Computed values

Crystal, Symmetry, Case, Theory, Remark, Result, experiment
AlNbO4, P-4m2, at 20 GPa, GLLB-SC, -, hole effective mass (harmonic mean over directions) 1.382 m_0, -
wurtzite indium phosphide, -, +3% [0001] uniaxial strain, DFT-PBE, doubtful: the gap is so narrow that the bands may be inverted, hole effective mass (harmonic mean over directions) 0.083 m_0, "InP (P63mc): hole mass 0.25 m_e (nanostructure, in the basal plane, magneto-photoluminescence up to 29 T)"
BaCaTi₂O₆, Amm2, -, TPSS, doubtful, hole effective mass (harmonic mean over directions) 1.307 m_0, -
YScIn₂N₄, Imma, "Imma ordering, 62% unlike pairs", DFT-PBEsol, doubtful: the gap is so narrow that the bands may be inverted, hole effective mass (harmonic mean over directions) 0.586 m_0, -
Tl3BiCl6, Fm-3m, -, DFT-r2SCAN, -, hole effective mass (harmonic mean over directions) 0.194 m_0, -
zinc-blende aluminum arsenide, -, "(001) in-plane biaxial strain of +1%, no out-of-plane cell relaxation", GLLB-SC, -, hole effective mass (harmonic mean over directions) 0.270 m_0, -
GeBi₂Te₄, R3̄m, under an applied pressure of 1.5 GPa, rev-vdW-DF2, -, hole effective mass (harmonic mean over directions) 0.059 m_0, -
CsLiNiF6, F-43m, -, DFT-PBE, doubtful, hole effective mass (harmonic mean over directions) 5.545 m_0, -
Li₂NbAsO₆, R3, -, DFT-PBE, doubtful, hole effective mass (harmonic mean over directions) 3.364 m_0, -
Cu₂InGaO₄, P6̄m2, -, BLYP+D3(BJ), doubtful, hole effective mass (harmonic mean over directions) 3.606 m_0, -
InGaSSe, Pm, +1.5% [100] uniaxial strain, PBE+D3(BJ), -, "hole effective mass (harmonic mean over directions) 0.220 m_0; E_strain 1.205 meV/atom; uniaxial stress (+ tensile, − compressive) 1.071 GPa", -
ordered Si₀.₅Sn₀.₅O₂, Cmmm, -, TASK, -, hole effective mass (harmonic mean over directions) 1.413 m_0, -
Pb2ZrTiO6, P4mm, +2.4% biaxial strain in the (001) plane, DFT (LDA), -, hole effective mass (harmonic mean over directions) 0.571 m_0, -
Pb₄SSe₂Te, Cm, -, GLLB-SC, doubtful, hole effective mass (harmonic mean over directions) 0.142 m_0, -
Li₆Hf₂O₇, C2/c, -, DFT-PBE, -, hole effective mass (harmonic mean over directions) 1.232 m_0, -
beta-silicon nitride, -, -, DFT-r2SCAN, -, hole effective mass (harmonic mean over directions) 1.013 m_0, -